Computed values

Task: estimate the r²SCAN result for rhombohedral B2PSb (space group R3m, rhombohedral) (under 12 GPa).
Answer: volume 14 Å³/atom

Q: What does GGA-PBEsol give for hexagonal VCoGe (space group P63/mmc, hexagonal) (ε_biax = -2.4% in the (0001) plane)?
A: The volume is 12 Å³/atom.

Task: estimate the r²SCAN result for monoclinic WInO4 (space group P21/c, monoclinic) (-2.4% strain applied along the [100] axis).
Answer: volume 12 Å³/atom

Task: estimate the GGA-PBEsol result for hexagonal V2Ru3Ir3 (space group P-6m2, hexagonal).
Answer: volume 13 Å³/atom

Q: What does r²SCAN give for orthorhombic Zr3B4 (space group Immm, orthorhombic)?
A: The volume is 12 Å³/atom.

Q: What does r2SCAN+SOC give for orthorhombic MgSnPbTe3 (space group Imm2, orthorhombic)?
A: The volume is 31 Å³/atom.

Task: estimate the MS-PBEl result for trigonal NbVMo (space group P3m1, trigonal).
Answer: volume 16 Å³/atom

Task: estimate the PET-OMat-S (machine-learned potential) result for orthorhombic In4GaSb3Te3 (space group Pmm2, orthorhombic).
Answer: volume 36 Å³/atom

Q: What does MS-PBEl give for rhombohedral LaAuGa2 (space group R-3m, rhombohedral)?
A: The volume is 22 Å³/atom.

Task: estimate the r²SCAN result for Ba2As2O7 (space group Imma).
Answer: volume 13 Å³/atom

Task: estimate the vdW-DF3-opt1 result for tetragonal AgCuHgPbTe4 (space group I-4, tetragonal).
Answer: volume 33 Å³/atom

Q: What does HSE give for In2TeMoO8 (space group Cmmm)?
A: The volume is 12 Å³/atom.

Task: estimate the GGA-PBEsol result for tetragonal CsKNa2Te2 (space group P4mm, tetragonal).
Answer: volume 37 Å³/atom

Q: What does r²SCAN give for chalcopyrite ZnGeP2 (space group I-42d)?
A: The volume is 20 Å³/atom.
As measured, it has a volume of 20.05 Å³/atom (diffraction).

Q: What does MACE-MPA-0 (machine-learned potential) give for tetragonal MgPt6Al (space group P4/mmm, tetragonal)?
A: The volume is 15 Å³/atom.

Task: estimate the PET-OMat-S (machine-learned potential) result for monoclinic CsBeBrCl2 (space group Cc, monoclinic) (+2.4% strain applied along the [100] axis).
Answer: volume 35 Å³/atom

Task: estimate the r2SCAN+D3(BJ)+SOC result for tetragonal Mg4Nb2Pd3Au3 (space group I4/mmm, tetragonal).
Answer: volume 16 Å³/atom

Q: What does EAM (force field) give for MoSi2-type AlAu2?
A: The volume is 17 Å³/atom.

Q: What does r²SCAN give for tetragonal Zn4SeTe3 (space group I-42m, tetragonal)?
A: The volume is 27 Å³/atom.

Task: estimate the r²SCAN result for trigonal VNbCSn (space group P-3m1, trigonal).
Answer: volume 15 Å³/atom

Task: estimate the BLYP result for CdPtSn2O6 (space group Cmmm) (+0.75% uniaxial strain along [001]).
Answer: volume 14 Å³/atom

Task: estimate the SCAN result for hexagonal CsNaTe (space group P-6m2, hexagonal).
Answer: volume 43 Å³/atom

Q: What does PET-OMAD-S (machine-learned potential) give for tetragonal MgCd2STe2 (space group I-4m2, tetragonal)?
A: The volume is 30 Å³/atom.

Task: estimate the PET-OMAD-S (machine-learned potential) result for trigonal Nb2Ru4Mo3 (space group P-3m1, trigonal).
Answer: volume 15 Å³/atom